DFT results

Crystal & Space group & System & Functional & Remark & Result & experiment \\
\hline
MnPS4 & C2/m & at 600 K & r2SCAN+rVV10 & - & cubic anharmonic force as a percentage of the harmonic force at classical thermal displacements 22; percentage contribution of four-phonon processes to the scattering of heat-carrying phonons 11; coherences' conductivity κ_C as a percentage of total lattice thermal conductivity 3 & - \\
HfZrRh2Sb2 & No. 160 & - & r2SCAN meta-GGA & signs depend on the cell's orientation & ionic contribution to the Pockels coefficient r33 -1.39 pm/V; ionic contribution to the Pockels coefficient r22 0.98 pm/V; ionic contribution to the Pockels coefficient r13 0.70 pm/V; ionic contribution to the Pockels coefficient r51 0.70 pm/V & - \\
HoP5 & No. 11 & - & r2SCAN + SOC & The undoped crystal's own electrons and holes change the coefficient by 10 μV/K or more up to 10¹⁹ per cm³ at 600 K and up to 10²⁰ at 900 K, and the second set's often at heavier doping and lower temperature too. Those values, of which some even have their sign reversed, hang on the gap, and on giving electrons and holes the same relaxation time. r2SCAN usually makes a gap too narrow. In the DFT code and without spin-orbit coupling, HSE06 gives these bands a gap of 0.67 eV & Seebeck coefficient at zero doping and 300 K with 1/τ(E) ∝ DOS(E) -190 μV/K; Seebeck coefficient at zero doping and 600 K with 1/τ(E) ∝ DOS(E) -200 μV/K; Seebeck coefficient at zero doping and 900 K with 1/τ(E) ∝ DOS(E) -192 μV/K & - \\
Bi3InMo2O12 & C2/c & - & r2SCAN meta-GGA & - & specific heat at constant volume at 298 K 0.314 J g⁻¹ K⁻¹ & - \\
CdGaSbTe & No. 160 & - & r2SCAN meta-GGA & - & Fröhlich coupling constant α_h 0.18; Fröhlich α for electrons 0.059 & - \\
HgGa2Se2 & No. 166 & holes & HSE06 + SOC & - & peak τ-scaled power factor σS²/τ at 300 K 12 ×10¹⁰ W/(m K² s); peak τ-scaled power factor σS²/τ at 600 K 39 ×10¹⁰ W/(m K² s); peak τ-scaled power factor σS²/τ at 900 K 70 ×10¹⁰ W/(m K² s) & - \\
Ag2CdSnTe3S & No. 8 & - & HSE06 + SOC & - & intrinsic electrical conductivity in the most conductive direction divided by the relaxation time at 300 K 1.9e-05 ×10¹⁸ per Ω m s; intrinsic electrical conductivity in the most conductive direction divided by the relaxation time at 600 K 0.013 ×10¹⁸ per Ω m s; intrinsic electrical conductivity in the most conductive direction divided by the relaxation time at 900 K 0.16 ×10¹⁸ per Ω m s; undoped electrical conductivity normalised by relaxation time τ (second principal axis, 300 K) 1.2e-05 ×10¹⁸ per Ω m s; undoped electrical conductivity normalised by relaxation time τ (second principal axis, 600 K) 0.0093 ×10¹⁸ per Ω m s; undoped electrical conductivity normalised by relaxation time τ (second principal axis, 900 K) 0.11 ×10¹⁸ per Ω m s & - \\
Li2CoW2O8 & No. 2 & - & r2SCAN+U & without LO-TO splitting & highest-frequency Γ mode without LO–TO splitting 909 cm-1 & highest zone-centre phonon = 910 cm⁻¹ (powder, infrared absorption) \\
RbPt2S3 & No. 166 & holes & r2SCAN + SOC & The undoped crystal's own electrons and holes change the coefficient by 10 μV/K or more up to 10¹⁸ per cm³ at 900 K, and the second set's often at heavier doping and lower temperature too. Those values hang on the gap, and on giving electrons and holes the same relaxation time. r2SCAN usually makes a gap too narrow. HSE06 gives these bands a gap of 2.07 eV & peak τ-scaled power factor σS²/τ at 300 K 13 ×10¹⁰ W/(m K² s); peak τ-scaled power factor σS²/τ at 600 K 16 ×10¹⁰ W/(m K² s); peak τ-scaled power factor σS²/τ at 900 K 20 ×10¹⁰ W/(m K² s) & - \\
Nb2CP & P63/mmc & - & r2SCAN meta-GGA & - & phonon cutoff energy 76 meV & - \\
TeOF2 & No. 4 & - & r2SCAN+rVV10 & - & coefficient of thermal expansion (CTE) in the a direction at 300 K 7.2 ×10⁻⁶ K⁻¹; b-axis CTE at 300 K 60.0 ×10⁻⁶ K⁻¹; coefficient of thermal expansion (CTE) in the c direction at 300 K -5.8 ×10⁻⁶ K⁻¹ & - \\
Cu2ZnSiTeSe3 & No. 8 & calculated at 300 K & r2SCAN meta-GGA & - & cubic anharmonic force as a percentage of the harmonic force at classical thermal displacements 21; percentage contribution of four-phonon processes to the scattering of heat-carrying phonons 11; coherences' conductivity κ_C as a percentage of total lattice thermal conductivity 2 & - \\
CeHf7O16 & P-1 & at 600 K & r2SCAN meta-GGA & - & 50% thermal conductivity accumulation frequency 60 cm-1; 90% thermal conductivity accumulation frequency 223 cm-1 & - \\
BaAgAuSiTe4 & No. 5 & - & HSE06 + SOC & - & undoped thermopower at 300 K with ∇T along the direction of best electrical conduction 441 μV/K; undoped thermopower at 600 K with ∇T along the direction of best electrical conduction 245 μV/K; undoped thermopower at 900 K with ∇T along the direction of best electrical conduction 181 μV/K; Seebeck coefficient S of the undoped material at 300 K along the axis of second-highest conductivity -83 μV/K; Seebeck coefficient S of the undoped material at 600 K along the axis of second-highest conductivity -67 μV/K; Seebeck coefficient S of the undoped material at 900 K along the axis of second-highest conductivity -53 μV/K & - \\
RbInTe2 & No. 140 & calculated at 300 K & r2SCAN+rVV10 & - & κ_L along a in a single 100 nm grain 0.76 W/(m K); lattice thermal conductivity along the b axis within a single 100 nm grain 0.76 W/(m K); c-axis κ_ph within one 100 nm crystallite 1.8 W/(m K) & - \\
langasite-type La3Ga5ZrO14 & - & calculated at 300 K & r2SCAN meta-GGA & - & 50% thermal conductivity accumulation frequency 62 cm-1; 90% thermal conductivity accumulation frequency 284 cm-1 & - \\